{"compound": "cubic K2LiAlH6", "system": "+0.8% equibiaxial strain in (001)", "method": "PET-OMat-S (machine-learned potential)", "average volume per atom [Å3/atom]": 12.1}
{"compound": "K2H2Se", "space_group": "C2/c", "method": "DFT (LDA)", "electron band mass [m_e]": 0.60}
{"compound": "ordered In0.25Ga0.5Al0.25Sb", "space_group": "P-42m", "system": "+2% equibiaxial strain in (001)", "method": "r²SCAN+rVV10", "average volume per atom [Å3/atom]": 30.8}
{"compound": "Hf4ZnAlC2", "space_group": "P-6m2", "method": "DFT-PBEsol", "formation energy [eV/atom]": -0.65}
{"compound": "cobalt carbodiimide (CoCN2)", "space_group": "P63/mmc", "system": "(0001) plane strained biaxially by -3%, remaining dimensions unchanged", "method": "r²SCAN+rVV10", "average DOS within approximately ±0.2 eV of the Fermi level [states/eV per atom]": 0.303, "energy relative to the unstrained structure [meV per atom]": 17.86, "average in-plane stress (tensile positive) [GPa]": -11.53}
{"compound": "MgCdS2", "space_group": "R-3m", "method": "N12", "formation energy [eV/atom]": -0.64}
{"compound": "Sn3GeSi6", "space_group": "R3m", "method": "PET-MAD-S 1.6+D3(BJ) (machine-learned potential)", "arithmetic mean of the Voigt and Reuss shear moduli [GPa]": 36.47, "Young's modulus E in the Hill approximation [GPa]": 92.05, "C11 [GPa]": 115.3, "C12 [GPa]": 39.47, "C13 [GPa]": 34.19, "C33 [GPa]": 134.5}
{"compound": "Ga4NP2As", "space_group": "I-42m", "method": "DFT-HSE06", "remark": "without LO-TO splitting", "maximum zone-center phonon frequency (no LO-TO splitting) [cm^-1]": 555}
{"compound": "Cs2KMoBr6", "space_group": "Fm-3m", "method": "PBEsol+SOC", "highest spin magnetic moment among all atomic sites [μB]": 2.406, "magnitude of the largest atomic orbital magnetic moment [μB]": 0.024}
{"compound": "τ-MnAl", "space_group": "P4/mmm", "system": "+1% uniaxial strain along [100], other dimensions held", "method": "BEEF-vdW", "frequency of the lowest Γ-point optical mode (negative values denote imaginary frequencies) [cm^-1]": 279.1}
{"compound": "Mo3Cu", "space_group": "P2/m", "system": "at the lattice parameters of Mo3Ag", "method": "DFT-r2SCAN", "remark": "without LO-TO splitting", "maximum zone-center phonon frequency (no LO-TO splitting) [cm^-1]": 201}
{"compound": "TiHfZr2", "space_group": "P4/mmm", "method": "DFT-HSE06", "bulk modulus B_0 [GPa]": 98}
{"compound": "tin dioxide (SnO2)", "space_group": "C2/m", "observed": "SnO2 (P42/mnm): band gap 3.6 eV (300 K, optical)", "method": "AM05", "calculated direct band gap [eV]": 1.270}
{"compound": "indium antimonide-IV", "space_group": "Cmcm", "observed": "InSb (zincblende, F-43m): band gap 0.17 eV (300 K)", "method": "HSE12s", "calculated E_g [eV]": 0.00}
{"compound": "BaSrAu2P2", "space_group": "P-3m1", "method": "DFT-PBEsol", "frequency of the lowest Γ-point optical mode (negative values denote imaginary frequencies) [cm^-1]": 57.57}
{"compound": "CaAlSnGe2", "space_group": "Cm", "method": "DFT (LDA)", "average DOS within approximately ±0.4 eV of the Fermi level [states/eV per atom]": 0.240}
{"compound": "Ta2ZnC", "space_group": "R-3m", "method": "TM", "average DOS within approximately ±0.2 eV of the Fermi level [states/eV per atom]": 0.285, "average Fermi velocity [10⁵ m/s]": 3.712}
{"compound": "TaCr2Mn", "space_group": "F-43m", "system": "+2.4% biaxial strain in the (111) plane", "method": "N12", "frequency of the lowest Γ-point optical mode (negative values denote imaginary frequencies) [cm^-1]": 224.6}
{"compound": "YCu2Al3", "space_group": "P6/mmm", "method": "DFT-HSE06", "average volume per atom [Å3/atom]": 16.7}
{"compound": "Na2AsH", "space_group": "I4mm", "method": "DFT (LDA)", "average volume per atom [Å3/atom]": 20.2}
{"compound": "MgAgSn2", "space_group": "P4/mmm", "method": "DFT-r2SCAN", "product of resistivity and electron mean free path in the ab plane [10⁻¹⁶ Ω m²]": 8.958, "ρλ figure of merit for c-axis transport [10⁻¹⁶ Ω m²]": 10.86}
{"compound": "trigonal lithium hexafluorozirconate", "method": "DFT-HSE06", "calculated E_g [eV]": 9.05}
{"compound": "BaPtAuGe2", "space_group": "I-4m2", "method": "HSE03+SOC", "average volume per atom [Å3/atom]": 22.4}
{"compound": "ReSSe", "space_group": "P3m1", "method": "r²SCAN+D3(BJ)", "average DOS within approximately ±0.4 eV of the Fermi level [states/eV per atom]": 0.843}